First-principles data

Task: estimate the hybrid DFT (HSE06) result for S1 Zn1 (P42/mnm).
Answer: computed energy gap 3.42 eV
Experiment gives S1 Zn1 (β, F-43m) a band gap of 3.6 eV (0 K).

Q: What does r2SCAN+rVV10 give for Hg2 Si1 Te4 (I-42m)?
A: The computed energy gap is 1.07 eV.

Task: estimate the hybrid DFT (HSE06) result for B3 In1 N3 Sb2 Sc1 Te6 (P3).
Answer: computed energy gap 0.68 eV

Q: What does G0W0 with spin-orbit coupling give for S10 Se5 Si4 Sn8 Te1 (P1)?
A: The computed energy gap is 2.28 eV.

Task: estimate the G0W0 with spin-orbit coupling result for LaSeS (P4bm).
Answer: computed energy gap 0.46 eV

Task: estimate the hybrid DFT (HSE06) result for rock-salt BaSe (Fm-3m).
Answer: computed energy gap 2.81 eV
As measured, BaSe (Fm-3m) has a band gap of 3.42 eV (NaCl type, single crystal, 2 K, indirect, X conduction band to Gamma valence band).

Q: What does hybrid DFT (HSE06) give for Te2O5 (P21212)?
A: The computed energy gap is 3.22 eV.

Task: estimate the hybrid DFT (HSE06) result for Be2 Hg1 S4 Zn1 (I-42m).
Answer: computed energy gap 3.13 eV

Task: estimate the hybrid DFT (HSE06) result for Ga1 Rb1 S2 (C2/c).
Answer: computed energy gap 3.75 eV

Task: estimate the hybrid DFT (HSE06) result for Mg6SnS8 (Fm-3m).
Answer: computed energy gap 2.46 eV

Task: estimate the hybrid DFT (HSE06) result for Al6Si6B7N7Se6 (P3).
Answer: computed energy gap 2.01 eV

Q: What does hybrid DFT (HSE06) give for C7 Y4 (P21/c)?
A: The computed energy gap is 1.19 eV.

Q: What does hybrid DFT (HSE06) give for chalcopyrite CdGeP2 (I-42d)?
A: The computed energy gap is 1.68 eV.
As measured, it has a band gap of 1.72 eV (chalcopyrite).

Task: estimate the r2SCAN+rVV10 result for Ir1 Zn2 (I4/mmm).
Answer: computed energy gap 0.00 eV
As measured, Ir1 Zn2 (phase not stated) has a band gap of 0 eV (a metal, no gap).

Task: estimate the hybrid DFT (HSE06) result for F6 Pb1 Si1 (P2/c).
Answer: computed energy gap 7.63 eV

Q: What does r2SCANh give for Ca6 Ge1 O8 (Fm-3m)?
A: The computed energy gap is 4.10 eV.

Task: estimate the hybrid DFT (HSE06) result for LiAlO2 (R-3m).
Answer: computed energy gap 5.60 eV

Task: estimate the revTPSS result for Ca4Nd2Pb2CO (P4/mmm) (remark: 4f levels left out).
Answer: computed energy gap 0.00 eV

Q: What does DD-r2SCANH with spin-orbit coupling give for Mg4CdS5 (I-4m2)?
A: The computed energy gap is 4.71 eV.

Task: estimate the G0W0@HSE06 with spin-orbit coupling result for Cd1 Na1 Sb1 (Pbca) (start: HSE06).
Answer: computed energy gap 0.28 eV

Task: estimate the hybrid DFT (HSE06) result for B1 Bi1 Cu2 S4 (P3121).
Answer: computed energy gap 1.36 eV

Task: estimate the hybrid DFT (HSE06) result for S2 Yb1 (Pa-3).
Answer: computed energy gap 1.79 eV

Task: estimate the hybrid DFT (HSE06) result for In1 O7 Sb1 Y2 (Imma).
Answer: computed energy gap 4.03 eV
Measurements on In1 O7 Sb1 Y2 (pyrochlore, Fd-3m) find an optical gap of 2.62 eV.

Task: estimate the G0W0 with spin-orbit coupling result for Ge1 Na2 S3 (P21/c).
Answer: computed energy gap 4.46 eV

Q: What does hybrid DFT (HSE06) give for ordered Ga0.2Al0.8N (P3m1)?
A: The computed energy gap is 4.39 eV.

Task: estimate the hybrid DFT (HSE06) result for Ge1 Li2 Mg1 Te4 (I-4).
Answer: computed energy gap 1.91 eV

Q: What does G0W0 with spin-orbit coupling give for NbOI3 (Cm)?
A: The computed energy gap is 2.45 eV.

Task: estimate the DD-r2SCANH with spin-orbit coupling result for Cs3 O4 P1 (Pnma).
Answer: computed energy gap 7.34 eV

Q: What does hybrid DFT (HSE06) give for Ag2 O4 Pt1 Zn1 (P-31m)?
A: The computed energy gap is 0.98 eV.

Q: What does hybrid DFT (HSE06) give for BiZn(OH)Te2·3H2O (Cm)?
A: The computed energy gap is 1.73 eV.

Q: What does DFT (PBEsol) give for Ag2 Cu1 Zn3 (P4/mmm)?
A: The computed energy gap is 0.00 eV.

Task: estimate the DFT (r2SCAN) result for InGa3N4 (P-43m).
Answer: computed energy gap 1.34 eV
When In0.25Ga0.75N (alloy, wurtzite, P63mc) is measured, the band gap is 2.71 eV (film, spectroscopic ellipsometry).